Formula, Symmetry, Case, Functional, V/N [Å^3/atom], measured
orthorhombic Mg₂PtPd₃, Cmmm, -, PET-OMat-S (machine-learned potential), 15.9, -
tetragonal Mg₂HfPb, P4/mmm, -, r2SCAN, 21.7, -
Sr2Ta2O7, Cmc21, +0.75% uniaxial strain along [010], PBEsol, 14.0, unstrained Sr2Ta2O7 (Cmc21): volume = 13.84 Å³/atom (diffraction)
tetragonal Ti₂In₃, P4/m, -, r2SCAN, 19.7, -
CoNi5, Amm2, -, PBEsol, 10.4, -
Li2Ga2S3Te, C2, -, PBEsol, 21.8, -
LiNbO3-type ZnGeO₃, R3c, -, LDA, 9.4, -
orthorhombic Ru₆Cd₅P, Immm, 20 GPa, r2SCAN, 14.4, -